Computed values

We ran MACE-MPA-0 (machine-learned potential) on tetragonal NbRuTaV [No. 99] and found that its atomic volume is 16.0 Å³ per atom. We ran PET-MAD-S 1.6 (machine-learned potential) on ScInF6 [Fm-3m] and found that its atomic volume is 17.1 Å³ per atom. We ran DFT (r2SCAN) on monoclinic AgO3Se [No. 11] and found that its atomic volume is 12.5 Å³ per atom. When cubic Lu2Se4Sr [No. 227] is calculated with PET-OMAD-S (machine-learned potential), the atomic volume is 30.3 Å³ per atom. In experiments on unstrained AlO4P (P3221), the volume is 12.88 Å³/atom (298 K, diffraction). We ran DFT (PBEsol) on cristobalite-type AlO4P [No. 82] (+2.25% uniaxial strain along [100]) and found that its atomic volume is 16.2 Å³ per atom. We ran PET-OMat-S (machine-learned potential) on monoclinic Ag2S2SiTe2Zn [No. 5] and found that its atomic volume is 25.5 Å³ per atom. When monoclinic AlAsB5Sb5 [No. 6] is calculated with DFT (LDA), the atomic volume is 18.2 Å³ per atom. In experiments on SnTa3 (Pm-3n), the volume is 18.36 Å³/atom (diffraction). When orthorhombic SnTa3 [No. 63] is calculated with vdW-DF-C09, the atomic volume is 18.6 Å³ per atom. When hexagonal CaCu4Pt [No. 187] is calculated with DFT (PBEsol), the atomic volume is 15.1 Å³ per atom. When trigonal Cd5HgTe6 [No. 156] is calculated with DFT (LDA), the atomic volume is 33.6 Å³ per atom. In experiments on unstrained BeO (P42/mnm), the volume is 6.97 Å³/atom (diffraction). When β-BeO (+2.4% biaxial strain in the (100) plane) is calculated with DFT (PBEsol), the atomic volume is 7.4 Å³ per atom. We ran hybrid DFT (HSE06) on tetragonal Ag8Al [No. 139] (+1.5% biaxial strain in the (110) plane) and found that its atomic volume is 17.6 Å³ per atom. As measured, NaNbO3 (Pbcm) has a volume of 11.88 Å³/atom (diffraction). We ran DFT (r2SCAN) on tetragonal NaNbO3 [No. 99] and found that its atomic volume is 12.5 Å³ per atom. When cubic BiInO2Y6 [No. 225] (+1% uniaxial strain along [110]) is calculated with PET-OMAD-S (machine-learned potential), the atomic volume is 21.3 Å³ per atom. We ran r²SCAN+D3(BJ)-ATM+SOC on tetragonal Nb2Pd [No. 129] and found that its atomic volume is 16.8 Å³ per atom. We ran mBEEF on Ga2NAs [R3m] and found that its atomic volume is 16.9 Å³ per atom. When cubic Co3NPt [No. 221] is calculated with DFT (PBEsol), the atomic volume is 10.5 Å³ per atom. Measurements on unstrained SZn (16-layer polytype, P63mc) find a volume of 19.78 Å³/atom (diffraction). We ran DFT (PBEsol) on hexagonal SZn [No. 186] (+1% biaxial strain in the (0001) plane) and found that its atomic volume is 19.5 Å³ per atom. When rhombohedral Al2As5B2Ga [No. 160] is calculated with PBE0-1/3, the atomic volume is 19.0 Å³ per atom. In the lab, unstrained CrB4 (Immm) shows a volume of 7.48 Å³/atom (293 K, diffraction). When CrB4 [Immm] (+0.8% uniaxial strain along [100]) is calculated with MACE-MPA-0 (machine-learned potential), the atomic volume is 7.6 Å³ per atom. When AsCaFMgO4 (C2/c) at ambient pressure is measured, the volume is 12.11 Å³/atom (diffraction). When tilasite (AsCaFMgO4) (at 8 GPa) is calculated with PET-MAD-S 1.6 (machine-learned potential), the atomic volume is 11.3 Å³ per atom. When trigonal F2O6P2Se [No. 147] is calculated with r²SCAN+D3(BJ), the atomic volume is 12.9 Å³ per atom. We ran DFT (PBEsol) on Cu2ZnSnSeSTe2 [Cm] and found that its atomic volume is 24.3 Å³ per atom. When BaSr2Ca2Te5 [C2/m] is calculated with DFT (r2SCAN), the atomic volume is 36.8 Å³ per atom.